First-principles data

compound	space group	case	method	result	measured
PtTe	R-3m, #166	-	r²SCAN+rVV10	mean atomic volume 24 Å³ per atom	volume = 22.65 Å³/atom (diffraction)
Co8Ba8O23	P6_3/mmc, #194	-	r²SCAN+U	calculated minimum vertical gap between the valence and conduction bands 1.33 eV	-
ScNaS2	R-3m, #166	-	HSE06 hybrid DFT	total magnetic moment per atom 0.0 Bohr magnetons per atom	-
CoFe3O6	Pc	-	r²SCAN+U	largest atom-resolved magnetic moment 3.89 μ_B; saturation magnetization 0.00 T; energy of the lowest non-ferromagnetic order relative to the ferromagnetic state -201 meV per magnetic atom	-
VO2	P-62c, #190	gap: HSE06, wavelength: 589, thickness: 500	an independent-particle absorption spectrum (r²SCAN+U, shifted to HSE06's gap)	calculated energy of the absorption threshold above the fundamental gap 0.13 eV; polarization anisotropy of the absorption onset 0.03 eV; α at λ = 589 nm 0.00 per μm; theoretical maximum solar cell efficiency for a film 500 nm thick 6.0 %; refractive index n (λ = 589 nm) 2.08; birefringence Δn at 589 nm 0.099	VO2 (P21/c): refractive index = 2.59
SnCdTl2Te4	I-42m, #121	-	r²SCAN+rVV10	mass density 7.31 g cm⁻³; signed distance to the hull of all other phases (positive above) -17 meV per atom; cohesion energy 2.82 eV/atom	-
La4O4Br3Cl	Amm2, #38	-	HSE06 hybrid DFT	calculated band gap 5.4 eV	-
VBaNaO4	P3, #143	-	a learned potential, harmonic, on a structure that the potential relaxed and DFT didn't	wavenumber of the lowest-lying q = 0 optical phonon computed with an ML potential (negative for an unstable mode) -10 cm⁻¹; maximum phonon frequency at Γ from a machine-learned interatomic potential (no NAC) 919 cm⁻¹; lowest cell-doubling zone-boundary phonon frequency (MLIP, imaginary modes shown as negative) -35 cm⁻¹; largest imaginary phonon frequency from a machine-learning potential (given as negative, 0 if none) -35 cm⁻¹; MLIP maximum phonon frequency 976 cm⁻¹	-